[DFT-r2SCAN] CdGa4Sb4Se (space group No. 160): calculated lowest direct bandgap = 0.376 eV
[DFT-PBEsol] Cs4Li3AgTi2Te8 (space group C2), +2% biaxial strain in the (001) plane: calculated lowest direct bandgap = 1.325 eV
[DD-PBE0] ordered K3OCl0.5Br0.5 (space group No. 65): calculated lowest direct bandgap = 3.741 eV
[DFT (LDA)] Cl10H6Pb4Si4 (space group No. 2): calculated lowest direct bandgap = 2.310 eV
[HSE06+D3] C16H11IO (space group No. 1): calculated lowest direct bandgap = 3.032 eV
[DFT-HSE06] AuLaO2 (space group No. 58), +1.5% equibiaxial strain in (010): calculated lowest direct bandgap = 3.488 eV, energy difference ΔE with respect to the unstrained lattice = 3.427 meV/atom, ⟨σ_∥⟩ (tension positive) = 2.342 GPa
[evGW0@PBEsol] ordered PbZr0.5Ti0.5O3 (space group No. 123): calculated lowest direct bandgap = 2.801 eV, median optical transition energy = 7.006 eV
[PBEsol+D3(BJ)] MgZnO2 (space group P3m1): calculated lowest direct bandgap = 1.716 eV; vs experiment: MgZnO2 (alloy, P63mc): band gap = 4.5 eV (film)
[DFT-HSE06] chalcopyrite AgGaS2 (space group I-42d): calculated lowest direct bandgap = 2.270 eV, hole eff. mass (directional harmonic avg.) = 0.566 m_0; vs experiment: band gap = 2.67 eV
[DD-RSH-CAM] carbon dioxide (space group No. 62), at 0.5 gigapascals: calculated lowest direct bandgap = 12.36 eV
[DFT-r2SCAN] Zr3Pt2NiGe3 (space group P3m1): calculated lowest direct bandgap = 1.491 eV
[DFT-PBEsol] A-site-ordered spinel Cr4CuInSe8, noncollinear tetrahedral spin configuration: calculated lowest direct bandgap = 0.283 eV